DFT results

In₄AlP₅ (R3m, #160), +2% strain along [0001], no Poisson relaxation; GGA-PBEsol; theoretical smallest direct gap: 0.718 eV [measured: Al0.2In0.8P (P63mc): band gap = 1.8 eV (nanostructure, 300 K, broad cathodoluminescence peak assigned to the shell)]